First-principles data

WC predicts that PtTe (Fm-3m, cubic) (remark: doubtful: it includes the strain energy of another functional's geometry) has an energy relative to the R-3m structure of 153.8 meV/atom. PET-MAD-S 1.6+D3(BJ) (machine-learned potential) gives Al3As2Sb (Imm2, orthorhombic) a lowest optical phonon at the zone centre (negative if imaginary) of 76.95 cm⁻¹. revPBE predicts that Co2NiIn (I4/mmm, tetragonal) has a density of states within about 0.2 eV of the Fermi level of 1.318 states/eV per atom, a mean Fermi velocity of 2.234 10⁵ m/s, a spin polarisation near the Fermi level of -73.73 % and a largest spin moment on one atom of 1.510 μB. r2SCAN gives ThCr2Si2-type BaRu2As2 (remark: doubtful: it includes the strain energy of another functional's geometry) a formation energy of -0.82 eV per atom. RPBE gives ordered Ga0.5Al0.5Bi (P-4m2, tetragonal) a lowest optical phonon at the zone centre (negative if imaginary) of 38.09 cm⁻¹. When Al0.75Ga0.25N (alloy, wurtzite, P63mc) is measured, the band gap is 5.25 eV (film, 300 K, deep-UV photoluminescence). GW (G0W0@PBE) predicts that ordered Al0.75Ga0.25N (Pm-3m, cubic) (at a pressure of 6 GPa) has a calculated smallest direct gap of 3.732 eV. PBE predicts that Pt2CuAl (P4/mmm, tetragonal) (uniaxially strained by -1.5% along [110]) has a density of states within about 0.2 eV of the Fermi level of 0.202 states/eV per atom, a mean Fermi velocity of 5.385 10⁵ m/s, an energy relative to the unstrained cell of 2.197 meV/atom and a uniaxial stress, positive in tension of -3.834 GPa. r2SCAN predicts that KBaMnO3 (Cmce, orthorhombic) has a net magnetic moment of 0.67 μB per atom.